Computed values

Ti5CrRh4 in P4/mmm, (110) surface, 6.3 Å film by PBEsol (remark: doubtful) => density of states N(E) averaged over approximately EF ± 0.2 eV 1.026 states/eV per atom
Nb₂Si₂W (100) surface in P4/mbm, 9.8 Å thick film by r2SCAN+SOC => density of states N(E) averaged over approximately EF ± 0.2 eV 0.507 states/eV per atom
In3Sn in Pm-3m, (111) surface, 5.4 Å film by LDA (remark: doubtful) => density of states N(E) averaged over approximately EF ± 0.2 eV 0.413 states/eV per atom
InIr₈ (110) surface in I4/mmm, 11.6 Å thick film by LDA => density of states N(E) averaged over approximately EF ± 0.2 eV 1.257 states/eV per atom
AlNi₅ (101̄0) surface in P6̄2m, 14.9 Å thick film by HSE06 => density of states N(E) averaged over approximately EF ± 0.2 eV 0.238 states/eV per atom, degree of spin polarisation around EF -1.34 %, largest atomic spin magnetic moment 0.908 μB
MgPd₂Zr (110) surface in P4/mmm, 9.1 Å thick film by PBEsol => density of states N(E) averaged over approximately EF ± 0.2 eV 0.631 states/eV per atom
CoNiPt₂ (100) surface in I4/mmm, 3.8 Å thick film by r2SCAN+rVV10 => density of states N(E) averaged over approximately EF ± 0.2 eV 0.954 states/eV per atom, degree of spin polarisation around EF -65.10 %, largest atomic spin magnetic moment 2.305 μB
Al₃Sc₂Zn (101̄0) surface in P6₃/mmc, 13.8 Å thick film by SG4 => density of states N(E) averaged over approximately EF ± 0.2 eV 0.801 states/eV per atom
Cu₂P₂U in P3̄m1 by r2SCAN => density of states N(E) averaged over approximately EF ± 0.2 eV 0.336 states/eV per atom, degree of spin polarisation around EF 95.08 %, largest atomic spin magnetic moment 2.053 μB; vs experiment: ordered moment 2 μB (for U)
AgAu₂CoIn (112̄0) surface in P3m1, 8.7 Å thick film by PBEsol => density of states N(E) averaged over approximately EF ± 0.2 eV 0.886 states/eV per atom, degree of spin polarisation around EF -56.98 %, largest atomic spin magnetic moment 1.593 μB
CuLaRhY (110) surface in F4̄3m, 12.3 Å thick film by OFR2 => density of states N(E) averaged over approximately EF ± 0.2 eV 0.804 states/eV per atom
GeSc₅Te₄ in I4/m by BEEF-vdW => density of states N(E) averaged over approximately EF ± 0.2 eV 0.647 states/eV per atom